{"formula": "ZrMn2O6", "sg": "#162", "xc": "MACE-MPA-0 (machine-learned potential)", "remark": "not the ground state", "mean atomic volume [A^3/atom]": 10.9}
{"formula": "Y3IrZn2", "sg": "P4/mmm", "xc": "r2SCAN+D3(BJ)-ATM", "mean atomic volume [A^3/atom]": 21.4}
{"formula": "K3F2Cl", "sg": "#71", "xc": "SevenNet-l3i5 (machine-learned potential)", "mean atomic volume [A^3/atom]": 25.2}
{"formula": "FrInSe2", "sg": "#166", "xc": "r2SCAN meta-GGA", "mean atomic volume [A^3/atom]": 31.5}
{"formula": "CsRbS", "sg": "#216", "xc": "MS2", "mean atomic volume [A^3/atom]": 42.2}
{"formula": "CuAg", "sg": "P-6m2", "xc": "DFT (PBEsol)", "mean atomic volume [A^3/atom]": 14.2}
{"formula": "FeAsS4", "sg": "#12", "xc": "r2SCAN+rVV10", "remark": "not the ground state", "mean atomic volume [A^3/atom]": 18.5}
{"formula": "ScLu2TaO7", "sg": "#63", "xc": "SevenNet-l3i5 (machine-learned potential)", "mean atomic volume [A^3/atom]": 12.5}
{"formula": "InSnTe3", "sg": "P-31m", "xc": "r2SCAN+D3(BJ)", "mean atomic volume [A^3/atom]": 34.5}
{"formula": "SrCd5", "sg": "#191", "xc": "PET-OMAD-S (machine-learned potential)", "mean atomic volume [A^3/atom]": 24.6}
{"formula": "Nb4WCr", "sg": "#123", "xc": "SevenNet-l3i5 (machine-learned potential)", "mean atomic volume [A^3/atom]": 16.9}
{"formula": "Mo3Pb", "sg": "#223", "xc": "r2SCAN+SOC", "mean atomic volume [A^3/atom]": 17.1}
{"formula": "AgSb", "sg": "Amm2", "xc": "DFT (PBEsol)", "mean atomic volume [A^3/atom]": 22.9}
{"formula": "CaTiO3", "sg": "R-3", "xc": "rigid-ion Morse (force field)", "mean atomic volume [A^3/atom]": 12.4, "experiment": "CaTiO3 (Pnma): volume 11.17 Å³/atom (298 K, diffraction)"}
{"formula": "Ga2Al4N5As", "sg": "#8", "xc": "HSE06 hybrid DFT", "mean atomic volume [A^3/atom]": 12.3}
{"formula": "Mg2Zn4S2TeSe3", "sg": "#5", "xc": "r2SCAN meta-GGA", "mean atomic volume [A^3/atom]": 23.7}